Calculated properties

DFT-PBE predicts that the (001) surface of fcc Ni (d_slab = 13.9 Å) has a computed band gap of 0.00 eV. When bulk Ni (Fm-3m) is measured, the band gap is 0 eV (a metal, no gap). DFT-PBE predicts that the (100) surface of monoclinic Ga2O3 (d_slab = 18.2 Å) has a surface energy of 0.47 J/m2. DFT-PBEsol gives cuprite-type Ag2O a lattice constant a of 4.704 Å. When Ag2O (Pn-3m) is measured, a = 4.74 Å (C3 (cuprite type), diffraction). DFT-r2SCAN gives the (11-20) surface of wurtzite GaAs in P63mc (4.1 Å film) a surface energy of 0.53 J/m2. Experimentally, GaAs (F-43m) has a surface energy of 0.76 J/m² ((110) face, fracture surface energy). DFT-PBEsol predicts that a neutral Zn antisite on the Mg site (ZnMg) in cubic Mg3ZnO4 in Pm-3m, No. 221 (pure-element reservoirs, 32-atom supercell) has a formation energy of 2.82 eV. DFT-PBE predicts that Si5C2Ge3 in I-4m2 has a density of states within about 0.2 eV of the Fermi level of 0.125 states/eV per atom. DFT-PBE gives the (100) surface of tetragonal Sr2ZrTiO6 in I4/m, No. 87 (d_slab = 11.4 Å) a surface energy of 0.93 J/m2. PET-OMat-S+D3(BJ) (machine-learned potential) predicts that a 2D form of monoclinic Bi5SbSeTe8 in Cm, No. 8 (2-layer) has a cleavage energy of 0.41 J/m2. HSE06+D3(BJ)-ATM predicts that B substituting for C in Si2CO6 in C2 (16.7% B) has a computed widest gap near the Fermi level of 7.233 eV, a computed gap between filled and empty levels of 0.806 eV, a net spin moment of the cell of 1 μB and a largest spin moment on one atom of 0.221 μB. PBEsol+D3(BJ) predicts that the neutral Ga vacancy (VGa) in rhombohedral InGaAl2O6 in R3, No. 146 (pure-element reservoirs, 40-atom supercell) (remark: doubtful: it includes the strain energy of another functional's geometry) has a formation energy of 9.25 eV. DFT-PBEsol predicts that Tl in Im-3m has a bulk modulus of 35 GPa. As measured, Tl (P63/mmc) has a bulk modulus of 36.6 GPa (isothermal). MEAM (force field) gives the (10-10) surface of L11 CoPt (d_slab = 5.5 Å) a surface energy of 2.42 J/m2. DFT-PBEsol gives a neutral Os-on-Mo antisite in A15 Mo3Os in Pm-3n (32-atom cell) a density of states within about 0.4 eV of the Fermi level of 0.952 states/eV per atom. MACE-MPA-0 (machine-learned potential) gives a 2D form of rhombohedral TiFeCl6 in R3, No. 146 (1L nanosheet) (remark: doubtful: it includes the strain energy of another functional's geometry) a formation energy of -1.34 eV/atom. DFT (LDA) gives the neutral S vacancy (VS) in hexagonal WMoS2Te2 in P-6m2, No. 187 (periodic cell with 24 atoms) a net spin moment of the cell of 0.001 μB and a largest spin moment on one atom of 0.000 μB. DFT-PBEsol predicts that orthorhombic TiNbGe2 in Cmmm, No. 65 has a lattice constant a of 3.610 Å, a lattice constant b of 4.681 Å, a lattice constant c of 7.584 Å, a density of 7.412 g/cm³, a mean distance to the nearest neighbour of 2.599 Å and a shortest distance between two atoms of 2.579 Å. DFT (LDA) predicts that CuAu-ordered AlGaN2 has a computed band gap of 3.11 eV. RPBE predicts that the (001) surface of monoclinic Ir2Al9 in P21/c, No. 14 (d_slab = 13.1 Å) has a density of states within about 0.2 eV of the Fermi level of 0.342 states/eV per atom. DFT-r2SCAN predicts that orthorhombic LaY2TaO7 in Cmcm, No. 63 (remark: doubtful: the cell and its end members may not have kept one structure) has an energy of mixing from La3TaO7 and Y3TaO7 in the Cmcm structure of -32.44 meV/atom. vdW-DF2 gives Fe substituting for Ru (FeRu) in hexagonal RuIr in P-6m2, No. 187 (x_Fe = 12.5%) a density of states within about 0.4 eV of the Fermi level of 0.969 states/eV per atom, a spin polarisation near the Fermi level of 4.20 %, a net spin moment of the cell of 2.595 μB and a largest spin moment on one atom of 2.495 μB. PET-OMat-S (machine-learned potential) gives the (11-20) surface of rhombohedral EuSrAsI in R3m, No. 160 (d_slab = 4.5 Å) a surface energy of 0.48 J/m2. rSCAN predicts that As substituting for S (AsS) in rhombohedral Li4SSe in R-3m, No. 166 (x_As = 25%) has a net spin moment of the cell of 1 μB and a largest spin moment on one atom of 0.323 μB. DFT-r2SCAN gives the (110) surface of tetragonal Ru2PtNi2Al5 in P4/mmm, No. 123 (d_slab = 4.3 Å) a computed band gap of 0.00 eV. DFT-PBE gives the (100) surface of monoclinic Mg3Zn2O5 in C2/m, No. 12 (d_slab = 4.3 Å) (remark: doubtful: it includes the strain energy of another functional's geometry) a surface energy of 2.90 J/m2.